Simulation summary

1. ordered AlP0.5As0.5 (space group R3m, rhombohedral): PET-OMat-S+D3(BJ) (machine-learned potential) (remark: without LO-TO splitting) highest Γ-point phonon frequency 425 cm⁻¹
2. In1 N2 Y1 (space group P21/m, monoclinic), +1.5% (010) biaxial strain: HSE06@PBE computed minimum direct band gap 1.445 eV
3. N3 Ta2 W1 (space group P3, trigonal): MACE-MPA-0 (machine-learned potential) heat of formation -0.8 eV per atom
4. cubic cesium lead tribromide (space group Pm-3m, cubic): CHGNet 0.3.0 (machine-learned potential) V/N 44 Å3/atom; vs expt.: volume 40.45 Å³/atom (diffraction)
5. Sc3GaC (space group Pm-3m): PBE lattice parameter a 4.477 Å, D_calc 4.008 g cm⁻³, average nearest-neighbor distance ⟨d_NN⟩ 2.424 Å; vs expt.: a = 4.47 Å (powder)
6. wurtzite Si0.5Ge0.5: PBEsol computed minimum direct band gap 0.409 eV
7. ordered Ta0.5Nb0.5C (space group P-6, hexagonal), -2.4% (0001) biaxial strain: PBE mean density of states in a window of roughly ±0.4 eV centred on E_F 0.482 states/eV per atom
8. C1 P1 V3 (space group Cmcm, orthorhombic): PBE maximum site-projected spin moment 0.000 μB